DFT results

| formula | space group | case | observed | method | remark | volume [Å³ per atom] |
|---|---|---|---|---|---|---|
| Ca2V2O7 (calcium pyrovanadate) | P-1 | -1.5% uniaxial strain parallel to [010] | - | PET-OMat-S (machine-learned potential) | - | 13.7 |
| Mg2H2O3 | P-3m1 | - | - | rVV10 | - | 8.7 |
| Cd4S3Se | Amm2 | - | - | r2SCAN meta-GGA | - | 26.2 |
| CuTi2B2 | P4/mbm | - | - | rMS-RPBEl | - | 10.8 |
| Fr6H2BrCl3 | Cm | - | - | HISS | - | 42.7 |
| GeSiS4 | I-4 | - | - | HSE06 hybrid DFT | - | 23.4 |
| Pb2K2O3 | I2_13 | - | volume 21.31 Å³/atom (diffraction) | GGA-PBEsol | - | 21.2 |
| HgCd4Se5 | R3m | at a pressure of 8 GPa | - | AM05 | - | 25.7 |
| PbSiGe4 | Cc | - | - | PET-OMat-S (machine-learned potential) | - | 25.9 |
| Al2C | P-3m1 | - | - | r2SCAN+rVV10 | - | 12.2 |
| ZnRu2V | P4/mmm | - | - | vdW-DF-cx | - | 13.2 |
| MgBa2F6 | I4/mmm | +1.5% biaxial strain parallel to (001) | - | PET-MAD-S 1.6+D3(BJ) (machine-learned potential) | - | 14.8 |
| Ac2SeSBr2 | P-4m2 | - | - | PET-OMat-S (machine-learned potential) | - | 33.5 |
| CaP4 | P2_1/c | - | - | GGA-PBEsol | - | 22.6 |
| Mg2Ge3S3Se2 | R-3m | - | - | r2SCAN meta-GGA | - | 20.2 |
| Al3InSc2As6 | Pm | - | - | GGA-PBEsol | - | 19.5 |
| Gd2Ni2Si5Ge | Amm2 | - | - | HSE03 | - | 16.2 |
| Y3MgO | Pm-3m | - | - | SCAN+rVV10 | - | 22.3 |
| Al2Ga3In3Sb8 | R3m | - | - | GGA-PBEsol | - | 31.0 |
| RhInF6 | R-3 | - | - | r2SCAN+SOC | - | 13.1 |
| GaAuCuCa2 | Cm | - | - | HSE06 hybrid DFT | - | 22.3 |
| B8 aluminum arsenide | - | - | AlAs (F-43m): volume 22.67 Å³/atom (diffraction) | HISS | - | 17.7 |
| InMn2P2 | Cmmm | - | - | GGA-PBEsol | not the ground state | 16.4 |
| Rb (rubidium) | Fddd | - | Rb (Im-3m): volume 88.56 Å³/atom (90 K, diffraction) | r2SCAN meta-GGA | - | 97.3 |